When YRhCuSi2 (I-4m2, no. 119) is calculated with r²SCAN, the computed electronic band gap is 0.00 eV. When CaY2Cu (P4/mmm, no. 123) is calculated with HSE, the computed electronic band gap is 0.00 eV. We ran HSE on Zr2InAlC (P4/mmm, no. 123) and found that its computed electronic band gap is 0.00 eV. When BaAgAu2Ga (I-4m2) is calculated with HSE, the computed electronic band gap is 0.00 eV. When Ga4BP4Sb (R3m, no. 160) (at a pressure of 3 GPa) is calculated with HSE12s, the computed electronic band gap is 0.00 eV. We ran HSE on ordered CdSe0.5S0.5 (C2/m, no. 12) and found that its computed electronic band gap is 0.62 eV. When CaS (R3m, no. 160) is calculated with rSCAN, the computed electronic band gap is 2.96 eV. Experimentally, CaS (Fm-3m) has a band gap of 4.4 eV (indirect). We ran BLYP on Si2S3O (C2, no. 5) and found that its computed electronic band gap is 3.34 eV. We ran HLE16 on ordered Cd0.5Zn0.5S (P3m1, no. 156) (biaxial ε∥ = +1%, (0001) plane) and found that its computed electronic band gap is 2.88 eV. When TaNbO2Br4I2 (Cm, no. 8) is calculated with HSE06+D3(BJ), the computed electronic band gap is 1.75 eV. We ran evGW@r2SCAN on Hg2Zn4TeSSe4 (C2, no. 5) and found that its computed electronic band gap is 1.40 eV. When ordered Zn0.5Cd0.5O (P4/mmm, no. 123) is calculated with r²SCAN (remark: doubtful: the gap is so narrow that the bands may be crossed or inverted), the computed electronic band gap is 0.02 eV. When YN (P63/mmc, no. 194) (applied [1-100]–[11-20] shear of +1.5%) is calculated with r²SCAN, the computed electronic band gap is 1.12 eV. As measured, unstrained YN (Fm-3m) has a band gap of 1.5 eV. We ran PBE0 on Hg2Zn2Se3Te (C2, no. 5) and found that its computed electronic band gap is 1.48 eV. When 10H-ZnS (biaxial ε∥ = -0.75%, (11-20) plane) is calculated with r²SCAN, the computed electronic band gap is 2.74 eV. As measured, unstrained ZnS (phase not stated) has a band gap of 3.6 eV (bulk). When wurtzite BeO (P63mc, no. 186) (biaxial ε∥ = +2%, (10-10) plane) is calculated with MS-B86bl, the computed electronic band gap is 7.51 eV. Experimentally, unstrained BeO (P63mc) has a band gap of 10.6 eV. When K2SF4Cl2 (I4/m, no. 87) is calculated with HSE03, the computed electronic band gap is 2.78 eV. We ran HSE on TiSiC2 (P-4m2, no. 115) (under uniaxial strain of -0.5% in the [110] direction) and found that its computed electronic band gap is 1.63 eV. We ran SCAN+rVV10 on CsCl-type PdCu and found that its computed electronic band gap is 0.00 eV. As measured, it has a band gap of 0 eV (metallic, no gap). We ran DD-RSH-CAM on ordered Rb2S0.5Se0.5 (P4/mmm, no. 123) (lattice parameters set to K4SSe values) and found that its computed electronic band gap is 4.26 eV. When Si6GeC5 (P31m) (+4.5% shear strain between [1-100] and [0001]) is calculated with B1WC, the computed electronic band gap is 2.26 eV. When HfNb3C4 (Cmmm) is calculated with HSE, the computed electronic band gap is 0.00 eV. We ran HSE06+D3(BJ) on AsSeBr (P21/m, no. 11) and found that its computed electronic band gap is 1.53 eV. When NaBeN (P63/mmc, no. 194) is calculated with LDA, the computed electronic band gap is 1.23 eV.